La4PbSb2 in I-42d, +1.6% biaxial strain in the (001) plane
functional: SevenNet-0 (machine-learned potential)
cell volume per atom: 34.1 Å³/atom

Pb7S5Te2 in C2/m, +0.75% strain applied along the [010] axis
functional: PBEsol
cell volume per atom: 27.8 Å³/atom

C4TaTi3 in P-43m
functional: GFN1-xTB (tight binding)
frequency of the lowest Γ-point optical mode (negative values denote imaginary frequencies): 112.0 cm-1

L12-ordered Fe3Pt, +1% (001) biaxial strain
functional: PBE
cell volume per atom: 13.0 Å³/atom
experimental value: unstrained Fe3Pt (Pm-3m): volume 12.97 Å³/atom (diffraction)